DFT results

Compound; Symmetry; Case; experiment; Functional; Remark; Result
Co₂B₂O₅; P1̄; point defect F_O (site 5 of 5), 1 in 20; -; r2SCANh; -; "calculated max. energy gap near EF 1.691 eV; calculated HOMO-LUMO gap 1.691 eV; net spin magnetization integrated over the cell 23 μB; largest local magnetic moment (spin contribution) 2.688 μB"
Mg2Cd3Zn3O8; Pm; neutral O vacancy (site 2 of 8), 32-atom cell; -; HSE06; -; "calculated max. energy gap near EF 1.266 eV; calculated HOMO-LUMO gap 1.266 eV"
ordered GaSe₀.₅S₀.₅; -; sheet; -; HSE06; -; "calculated max. energy gap near EF 3.078 eV; calculated HOMO-LUMO gap 3.078 eV"
ZnWO4; P2/c; Cu substituting for W, 1 in 4; -; r2SCANh; -; "calculated max. energy gap near EF 1.774 eV; calculated HOMO-LUMO gap 1.063 eV; net spin magnetization integrated over the cell 3 μB; largest local magnetic moment (spin contribution) 0.971 μB"
monoclinic LaTaO₄; -; -; -; PBE0; -; "calculated max. energy gap near EF 5.779 eV; calculated HOMO-LUMO gap 5.779 eV"
Ba₃Y₄O₉; R3; -; band gap 5.59 eV (powder, diffuse reflectance); DD-RSH-CAM; -; "calculated max. energy gap near EF 6.323 eV; calculated HOMO-LUMO gap 6.323 eV"
Sr₂CuO₂At; R3̄m; point defect Cd_Cu, 1 in 4; -; RS-DDH; -; "calculated max. energy gap near EF 1.603 eV; calculated HOMO-LUMO gap 1.114 eV; net spin magnetization integrated over the cell 0.999 μB; largest local magnetic moment (spin contribution) 0.175 μB"
ordered Ga₀.₁₂₅Al₀.₈₇₅N; Fmm2; -; -; r2SCAN+rVV10; -; "calculated max. energy gap near EF 3.558 eV; calculated HOMO-LUMO gap 3.558 eV"
Cs₂TlCl₅; I4mm; neutral point defect V_Cl (1-fold site), 32-atom cell; -; HSE06; -; "calculated max. energy gap near EF 1.912 eV; calculated HOMO-LUMO gap 1.116 eV; net spin magnetization integrated over the cell 1 μB; largest local magnetic moment (spin contribution) 0.257 μB"
KN₂O₂SF₅; P2₁/m; -; -; GW (G₀W₀@HSE06); -; "calculated max. energy gap near EF 8.175 eV; calculated HOMO-LUMO gap 8.175 eV"
Al4P2AsSb; P3m1; -; -; r²SCAN; -; "calculated max. energy gap near EF 0.753 eV; calculated HOMO-LUMO gap 0.753 eV"
Ga₂SSe₂; Imm2; neutral point defect V_Se, 45-atom cell; -; r2SCAN+D3(BJ)-ATM; -; "calculated max. energy gap near EF 1.814 eV; calculated HOMO-LUMO gap 1.814 eV"
Sr₂ZnTeO₆; C2/m; point defect Cl_O (5-fold site), 1 in 24; undoped Sr2ZnTeO6 (C2/m): band gap 4.14 eV (powder, 298 K, diffuse reflectance); HSE06; -; "calculated max. energy gap near EF 2.432 eV; calculated HOMO-LUMO gap 0.000 eV"
Bi2Te3; -; neutral Te vacancy (site 3 of 3) in a sheet, 30-atom cell; -; HSE06; -; "calculated max. energy gap near EF 1.081 eV; calculated HOMO-LUMO gap 1.081 eV"
HfTiSnS₆; R3; point defect Sc_Hf, 1 in 4; -; HSE06+D3(BJ); -; "calculated max. energy gap near EF 0.770 eV; calculated HOMO-LUMO gap 0.000 eV"
Mg₄CdZnO₆; C2/m; neutral point defect V_Zn, 48-atom cell; -; revPBE0; -; "calculated max. energy gap near EF 3.829 eV; calculated HOMO-LUMO gap 0.845 eV; net spin magnetization integrated over the cell 2 μB; largest local magnetic moment (spin contribution) 0.420 μB"
InGaAl₂P₄; P4̄m2; neutral point defect V_Al (site 2 of 3), 32-atom cell; -; HSE06; -; "calculated max. energy gap near EF 0.782 eV; calculated HOMO-LUMO gap 0.000 eV"
In₅Al₃P₃As₅; Pm; -; -; r²SCAN; -; "calculated max. energy gap near EF 1.226 eV; calculated HOMO-LUMO gap 1.226 eV"
CdHg₅STe₅; Cm; neutral point defect Te_Hg (site 5 of 5), 36-atom cell; -; HSE06; -; "calculated max. energy gap near EF 0.237 eV; calculated HOMO-LUMO gap 0.237 eV"
In2AlN3; R3; neutral Al vacancy (site 2 of 2), 24-atom cell; -; PBEsol+D3(BJ); doubtful: the moment doesn't fit the electron count, so bands are partly filled on this k-mesh; "calculated max. energy gap near EF 0.373 eV; calculated HOMO-LUMO gap 0.000 eV"
CaCu₂S₂; P3̄m1; point defect O_S, 1 in 18; -; HSE06; -; "calculated max. energy gap near EF 2.394 eV; calculated HOMO-LUMO gap 2.394 eV"
ordered WS₀.₂₅Te₁.₇₅; Pm; -; -; GW (G₀W₀@r2SCAN); -; "calculated max. energy gap near EF 1.016 eV; calculated HOMO-LUMO gap 1.016 eV"
SrAuO2; C2/m; -; -; DD-RSH-CAM; -; "calculated max. energy gap near EF 3.816 eV; calculated HOMO-LUMO gap 3.816 eV"
Cu₂InAlO₄; Pmma; neutral point defect V_In, 32-atom cell; -; PBEsol; -; "calculated max. energy gap near EF 0.637 eV; calculated HOMO-LUMO gap 0.000 eV"